formula & symmetry & system & measured & functional & remark & result \\
\hline
SnPtS$_{2}$Se$_{2}$ & No. 10 & - & - & PET-MAD-S 1.6 (machine-learned potential) & doubtful: it includes the strain energy of another functional's geometry & enthalpy of formation -0.46 eV/atom \\
SiGeO4 & I41md & - & - & DFT (PBEsol) & without LO-TO splitting & highest optical phonon frequency at Γ 878 cm⁻¹ \\
InGa$_{3}$O$_{6}$ & No. 8 & biaxially strained by -1.6% in the (100) plane & In0.5Ga1.5O3 (alloy, monoclinic beta-Ga2O3 type (dominant), C2/m): band gap = 4.55 eV (film) & DFT (LDA) & - & computed lowest direct band-gap energy E$_{dir}$ 1.779 eV \\
Pb$_{6}$S$_{3}$SeTe$_{2}$ & No. 12 & +1.6% [100] uniaxial strain & - & DFT (PBE) & - & lattice parameter a 14.84 Å; length of lattice vector b 4.374 Å; lattice parameter c 12.47 Å; calculated density 7.624 g/cm3; average nearest-neighbor distance ⟨d$_{NN}$⟩ 3.060 Å; smallest first-neighbour distance of tellurium 3.226 Å \\
In6TeS5 & - & sheet, -1.5% uniaxial strain along a shortest lattice vector & - & DFT (PBEsol) & - & ΔE vs. the undeformed cell 1.572 meV atom⁻¹; in-plane uniaxial stress (+ tensile, − compressive) -0.823 N/m \\
MoPt2Si3 & Pmc21 & - & - & DFT (PBEsol) & - & enthalpy of formation -0.70 eV/atom \\
MgZnSe$_{2}$ & No. 156 & biaxially strained by +1.6% in the (0001) plane & - & hybrid DFT (HSE06) & - & computed E$_{g}$ 2.47 eV \\
TiWN & No. 157 & under biaxial strain of +2.4% in the (0001) plane, other dimensions fixed & - & DFT (r2SCAN) & - & computed E$_{g}$ 0.00 eV \\
InAlP$_{2}$ & No. 115 & biaxially strained by +0.5% in the (001) plane & In0.5Al0.5P (zincblende random alloy, F-43m): smallest direct gap = 2.6 eV (film, low-temperature optical absorption) & GLLB-SC & - & computed lowest direct band-gap energy E$_{dir}$ 2.803 eV \\
HZO & No. 115 & biaxially strained by +1.2% in the (001) plane & - & DFT (PBEsol) & - & minimum optical phonon frequency ω$_{min}$ at the Γ point (imaginary modes negative) 65.69 cm⁻¹; average electronic part of the relative permittivity 5.381 \\
MoReS4 & P-6m2 & on the lattice of MoReSe4 & - & vdW-DF & - & electronic DOS in a window of about ±0.2 eV centered on the Fermi energy 0.447 states/eV per atom \\
rock-salt TaC & Fm-3m & +0.75% uniaxial strain along [111] & - & DFT (LDA) & - & DOS(E$_{F}$) 0.324 states/eV per atom; Fermi velocity averaged over the Fermi surface 9.451 10⁵ m/s \\